DFT results

orthoferrite EuFeO3 (Pnma) by r2SCAN+U => maximum local magnetic moment 5.98 μ_B, μ0M 0.00 T, ferromagnetic stabilization energy relative to the lowest competing magnetic order -86 meV per magnetic atom [measured: saturation magnetisation 0.00829 T (orthoferrite, weak net moment of canted antiferromagnet)]
beta-yttrium trialuminide by DFT (r2SCAN) => bulk modulus B0 77 GPa
U8O19 (P63/mcm) by r2SCAN+U => shear modulus of elasticity 44 GPa, E-modulus 120 GPa
PbPdY (P-62m) by DFT (PBE) => formation enthalpy -0.73 eV/atom
disilver selenide (Pn-3m) by DFT (PBE) => V/N 31.1 Å³/atom [measured: Ag2Se (P212121): volume 19.80 Å³/atom (diffraction)]
ordered Sc0.5In0.5N (Pna21) by hybrid DFT (HSE06) => calculated minimum direct band gap 3.35 eV
lithium magnesium nitride (Pnma) by DFT (PBE) => shear modulus of elasticity 77 GPa, E-modulus 183 GPa
Br2Cl6MoZr (P2) by r2SCAN+U+rVV10 => net magnetization 0.00 μB/atom
BaO2Pb (Cc) by hybrid DFT (HSE06) => calculated bandgap energy 2.76 eV
Au3Bi3Gd2 (Imm2) by DFT (r2SCAN) => maximum local magnetic moment 7.06 μ_B, μ0M 0.00 T, magnitude of the spin polarization at the Fermi level 0.0 %, ferromagnetic stabilization energy relative to the lowest competing magnetic order -7 meV per magnetic atom
AlCs2EuO4 (I-4) by DFT (r2SCAN) => V/N 20.6 Å³/atom
Li8Sb2Se (I4/mmm) by r2SCAN+rVV10 => formation enthalpy -0.89 eV/atom
CrCoPt2 (P4/mmm) by DFT (PBE) => formation enthalpy -0.19 eV/atom
Cs3Ge5H (P63/mmc) by r2SCAN+rVV10 => calculated bandgap energy 1.48 eV
Sr2MnO2Cl2 (I4/mmm) by r2SCAN+rVV10 => V/N 18.2 Å³/atom
B6U (Pm-3m) by DFT (PBE) => formation enthalpy -0.29 eV/atom
RbAgTe (Pmma) by DFT (r2SCAN) => ρ 4.71 g/cc, energy above the lowest-energy combination of other phases 2 meV per atom, atomisation energy per atom 2.68 eV/atom
BiCaLi (Pnma) by r2SCANh => net magnetization 0.00 μB/atom
CoRu3Si4Y2 (P-4m2) by DFT (r2SCAN) => calculated bandgap energy 0.00 eV
KCd4Bi3 (R-3m), no spin by DFT (r2SCAN) => shear modulus of elasticity 11 GPa, E-modulus 29 GPa
AgF7Ru (Imma) by r2SCAN+rVV10 => calculated bandgap energy 0.86 eV
hexagonal dipotassium hexafluoromanganate by DFT (PBE) => maximum local magnetic moment 2.38 μ_B, μ0M 0.00 T, ferromagnetic stabilization energy relative to the lowest competing magnetic order 0.0 meV per magnetic atom
Pt2Se2Ta11W3 (P4mm), compare: mixture by PBEsol against the same mixture => formation energy with respect to competing phases (PBEsol) 49 meV per atom
F4FeFr (Pmma) by r2SCAN+U => formation enthalpy -2.81 eV/atom
DyBi2O4I (P4/mmm) by DFT (PBE) => V/N 19.0 Å³/atom [measured: volume 18.23 Å³/atom (diffraction)]
AsMnTe3 (R-3) by r2SCAN+rVV10 => calculated minimum direct band gap 0.59 eV
thulium sesquioxide (C2/m) by DFT (r2SCAN) => ρ 9.90 g/cc, energy above the lowest-energy combination of other phases 39 meV per atom [measured: Tm2O3 (cubic, Ia-3): density 8.77 g/cm³]
C5H2N3Cl (P1) by r2SCAN+D4 => ρ 1.64 g/cc
boron nitride (P63/mmc) by hybrid DFT (HSE06) => calculated minimum direct band gap 6.08 eV [measured: BN (hexagonal (h-BN), P63/mmc): smallest direct gap 6.4 eV (film, 300 K, photocurrent spectroscopy)]
CoIr5MgU (P4/mmm) by DFT (PBE) => ρ 17.44 g/cc, energy above the lowest-energy combination of other phases 54 meV per atom, atomisation energy per atom 6.56 eV/atom, N(EF) 0.97 per eV per atom
beryllium arsenide (P-4m2) by DFT (r2SCAN) => V/N 14.7 Å³/atom
PbPdSn (F-43m) by DFT (r2SCAN) => V/N 24.2 Å³/atom